First-principles data

We ran HSE06 on CsAgAsCl6 in C2 (-0.5% [001] uniaxial strain) and found that its V/N is 34.6 Å^3/atom. When Ta2NbSi3C6 in P3m1 is calculated with HSE06, the formation energy from the elements is 0.01 eV/atom. We ran PET-OMAD-S (machine-learned potential) on RbYS2 in R-3m and found that its V/N is 26.4 Å^3/atom. Experiment gives it a volume of 26.95 Å³/atom (302 K, diffraction). We ran PBEsol on Nb5TaIr2 in P-4m2 and found that its V/N is 16.7 Å^3/atom. When MgSc2O in R3m is calculated with HSE06 (remark: doubtful: it includes the strain energy of another functional's geometry), the formation energy from the elements is -1.47 eV/atom. We ran HSE06 on BaYAuTe3 in Cmcm (lattice fixed to that of BaLaAuTe3) and found that its mean distance to the closest neighbouring atom is 2.980 Å and its ⟨dNN⟩ (Y site, 6-fold coordination) is 3.152 Å. We ran r²SCAN+rVV10 on Au3Zn in P6_3/mmc and found that its V/N is 16.4 Å^3/atom. As measured, Au3Zn (Cmce) has a volume of 16.26 Å³/atom (diffraction). We ran r2SCAN on RbFeO6Cl in P312 (remark: doubtful) and found that its hole conductivity effective mass (directional harmonic mean) is 2.209 m_0. When Na5LiCl3Br3 in P1 is calculated with HSE06, the V/N is 30.8 Å^3/atom. When InAl3N4 in Pm (lattice fixed to that of GaAl3N4) is calculated with HSE06+BSE, the BSE refractive index at 589 nm is 2.247. When ZrNb2ReS8 in P3m1 is calculated with LDA, the magnetic moment is 0.00 μ_B/atom. When Pd3In in Pm-3m (-1.6% uniaxial strain along [110]) is calculated with PBEsol, the DOS near EF (about ±0.2 eV) is 0.819 states/eV per atom, the average Fermi velocity is 3.541 10⁵ m/s, the strain energy is 1.675 meV atom⁻¹ and the uniaxial tensile stress (negative in compression) is -2.356 GPa. When NiCo2Ga3 in P4/mmm is calculated with PET-OMat-S (machine-learned potential) (remark: without LO-TO splitting), the maximum zone-center phonon frequency (no LO-TO splitting) is 234 cm^-1. When Cd5Hg3S8 in P3m1 (under biaxial strain of -3% in the (0001) plane, other dimensions fixed) is calculated with Stillinger-Weber (force field), the strain energy is 22.35 meV atom⁻¹ and the mean in-plane stress (negative in compression) is -5.068 GPa. We ran PBEsol on BaMgCu2P2 in P-3m1 ((11-20) in-plane biaxial strain of -1%) and found that its DOS near EF (about ±0.2 eV) is 0.103 states/eV per atom, its strain energy is 1.847 meV atom⁻¹ and its mean in-plane stress (negative in compression) is -1.671 GPa. When Ca2Sn3O8 in C2/m (+1% [010] uniaxial strain) is calculated with PBEsol, the static dielectric constant ε0 is 9.8.